DFT results

PW91 gives Au2 In3 Pd1 (P3m1, No. 156) (at the lattice parameters of NiAu2In3) (remark: doubtful) a DOS within ~0.2 eV of E_F of 0.289 states/eV per atom.
DFT-PBE gives O4 Ti1 W1 (Cmmm, No. 65) (applied [010]–[100] shear of +4.5%) a DOS within ~0.2 eV of E_F of 0.640 states/eV per atom, a strain energy of 3.200 meV atom⁻¹ and a σ_shear of 2.198 GPa.
DFT-PBEsol gives Be1 Hg2 Zn1 (P21, No. 4) (-0.5% strain applied along the [001] axis) a DOS within ~0.2 eV of E_F of 0.279 states/eV per atom, a strain energy of 0.074 meV atom⁻¹ and an applied uniaxial stress (σ > 0 for tension) of -0.127 GPa.
DFT-r2SCAN gives Mo1 N4 Ta1 W2 (P3m1, No. 156) (ε_biax = +2.4% in the (0001) plane) a DOS within ~0.2 eV of E_F of 0.690 states/eV per atom.
DFT-r2SCAN predicts that Al6 Co2 Ni1 (P-3m1, No. 164) has a DOS within ~0.2 eV of E_F of 0.554 states/eV per atom.
DFT-r2SCAN predicts that Al2 Sn2 Sr3 (Immm, No. 71) (ε_biax = +4.5% in the (001) plane) has a DOS within ~0.2 eV of E_F of 0.270 states/eV per atom.
vdW-DF gives Ag1 Pt2 Zn1 (P4/mmm, No. 123) a DOS within ~0.2 eV of E_F of 0.315 states/eV per atom and a mean magnitude of the group velocity on the Fermi surface of 9.752 10⁵ m/s.
DFT-PBE gives a 2D form of O4 Ti1 V1 (uniaxial strain of -1.5% in the sheet plane, transverse to the shortest primitive vector) a DOS within ~0.2 eV of E_F of 0.637 states/eV per atom, an electron spin polarization in an energy window around E_F of 100 %, a largest local spin magnetic moment μ_spin of 0.959 Bohr magnetons, a strain energy of 2.608 meV atom⁻¹ and a 2D uniaxial stress σ (positive in tension) of -1.866 N/m.
When Au (Fm-3m) is measured, the shear modulus is 27.5 GPa, the Young's modulus is 81 GPa (fcc), the C11 is 190 GPa and the C12 is 157 GPa (single crystal, 298 K, adiabatic). DFT (LDA) gives face-centered cubic gold a DOS within ~0.2 eV of E_F of 0.272 states/eV per atom, a mean magnitude of the group velocity on the Fermi surface of 13.86 10⁵ m/s, a G_H of 40.01 GPa, a Hill Young's modulus E_H of 112.8 GPa, an elastic stiffness c11 of 236.0 GPa and an elastic stiffness c12 of 196.5 GPa.
DFT-PBEsol gives ordered In0.6Ga0.4As0.2Sb0.8 (R3m, No. 160) (ε_biax = -2.4% in the (0001) plane) (remark: doubtful) a DOS within ~0.2 eV of E_F of 0.079 states/eV per atom.
DFT-PBEsol gives Sn2Si2Ge3C (Cm) a DOS within ~0.2 eV of E_F of 0.190 states/eV per atom.
DFT-PBEsol predicts that kappa-Co3AlC (Pm-3m, No. 221) (applied [110]–[001] shear of +1.5%) (remark: doubtful) has a DOS within ~0.2 eV of E_F of 0.492 states/eV per atom.
DFT-PBE predicts that Hf1 Nb1 O4 (P-4m2, No. 115) has a DOS within ~0.2 eV of E_F of 0.659 states/eV per atom.
DFT-PBEsol predicts that Ca1 Ce1 Fe2 O6 (R32, No. 155) (under an applied pressure of 4 GPa) (remark: doubtful) has a DOS within ~0.2 eV of E_F of 0.824 states/eV per atom and an electron spin polarization in an energy window around E_F of -66.95 %.
Experimentally, Co (P63/mmc) has an ordered moment of 1.72 μB (for Co, 0 K, neutron diffraction). LDA (VWN) gives α-cobalt (P63/mmc, No. 194) a DOS within ~0.2 eV of E_F of 0.884 states/eV per atom, an electron spin polarization in an energy window around E_F of -55.73 % and a largest local spin magnetic moment μ_spin of 1.579 Bohr magnetons.
DFT-PBEsol gives Li2PdGa (F-43m) a DOS within ~0.2 eV of E_F of 0.361 states/eV per atom, a mean magnitude of the group velocity on the Fermi surface of 8.565 10⁵ m/s, a Drude plasma energy ħω_p averaged over directions of 7.422 eV and a ⟨ρλ⟩ (orientational average) of 8.259 10⁻¹⁶ Ω m².
PBE+rVV10L predicts that Mn3 N1 Rh1 (Pm-3m, No. 221) has a DOS within ~0.2 eV of E_F of 1.369 states/eV per atom.
rVV10 predicts that C2 Hf5 N3 (R-3m, No. 166) has a DOS within ~0.2 eV of E_F of 0.222 states/eV per atom.
DFT (LDA) predicts that Hf5 Sc1 (P-62m, No. 189) (under an applied pressure of 1 GPa) has a DOS within ~0.2 eV of E_F of 0.675 states/eV per atom.
DFT-PBEsol predicts that Hg1 In1 Zn2 (F-43m, No. 216) has a DOS within ~0.2 eV of E_F of 0.359 states/eV per atom and a mean magnitude of the group velocity on the Fermi surface of 16.10 10⁵ m/s.
DFT-PBEsol predicts that Ni1 P1 V1 (F-43m, No. 216) (applied [001]–[110] shear of +3.6%) has a DOS within ~0.2 eV of E_F of 0.872 states/eV per atom, a mean magnitude of the group velocity on the Fermi surface of 1.810 10⁵ m/s, an electron spin polarization in an energy window around E_F of 56.91 %, a largest local spin magnetic moment μ_spin of 1.303 Bohr magnetons, a strain energy of 2.341 meV atom⁻¹ and a σ_shear of 1.640 GPa.
DFT (LDA) predicts that Li1 Si1 Y1 (P-62m, No. 189) (remark: doubtful) has a DOS within ~0.2 eV of E_F of 0.106 states/eV per atom.
PW91 predicts that Al2 Ni1 (P-3m1, No. 164) (-1.6% strain applied along the [0001] axis) has a DOS within ~0.2 eV of E_F of 0.410 states/eV per atom.
DFT-PBE gives Cu1 O2 Zn1 (P3m1, No. 156) a DOS within ~0.2 eV of E_F of 0.701 states/eV per atom, a mean magnitude of the group velocity on the Fermi surface of 2.039 10⁵ m/s, a G_H of 31.91 GPa, a Hill Young's modulus E_H of 88.39 GPa, an elastic stiffness c11 of 178.7 GPa and an elastic stiffness c12 of 114.0 GPa.
DFT (LDA) gives Al1 Co1 Ru1 (F-43m, No. 216) (at the lattice parameters of CoCuAl) a DOS within ~0.2 eV of E_F of 1.012 states/eV per atom, a mean magnitude of the group velocity on the Fermi surface of 1.987 10⁵ m/s, an electron spin polarization in an energy window around E_F of 28.01 % and a largest local spin magnetic moment μ_spin of 1.257 Bohr magnetons.
WC gives PbCdSSe (P4/mmm) a DOS within ~0.2 eV of E_F of 0.150 states/eV per atom.
DFT-r2SCAN predicts that ordered Hf0.5Zr0.5N (P-6m2, No. 187) (+1.2% strain applied along the [0001] axis) has a DOS within ~0.2 eV of E_F of 0.277 states/eV per atom.
revPBE predicts that rock-salt cerium monosulfide (remark: doubtful) has a DOS within ~0.2 eV of E_F of 2.465 states/eV per atom.
DFT-r2SCAN predicts that Ni2 Pt1 (I4/mmm, No. 139) has a DOS within ~0.2 eV of E_F of 1.196 states/eV per atom, a mean magnitude of the group velocity on the Fermi surface of 3.381 10⁵ m/s, an electron spin polarization in an energy window around E_F of -70.39 % and a largest local spin magnetic moment μ_spin of 0.900 Bohr magnetons.
DFT-r2SCAN gives Bi2 K3 (C2/c, No. 15) (remark: doubtful) a DOS within ~0.2 eV of E_F of 0.731 states/eV per atom.
PW91 predicts that Au3 Mn1 (Cmmm, No. 65) (remark: not the ground state) has a DOS within ~0.2 eV of E_F of 0.435 states/eV per atom, a mean magnitude of the group velocity on the Fermi surface of 5.871 10⁵ m/s, an electron spin polarization in an energy window around E_F of -29.18 % and a largest local spin magnetic moment μ_spin of 3.905 Bohr magnetons.
In the lab, Ta (Im-3m) at ambient pressure shows a plasma energy of 7.2 eV (295 K, Drude fit). DFT-r2SCAN gives Ta (Im-3m) (at 20 GPa) a DOS within ~0.2 eV of E_F of 1.149 states/eV per atom, a mean magnitude of the group velocity on the Fermi surface of 6.855 10⁵ m/s, a Drude plasma energy ħω_p averaged over directions of 9.765 eV and a ⟨ρλ⟩ (orientational average) of 3.957 10⁻¹⁶ Ω m².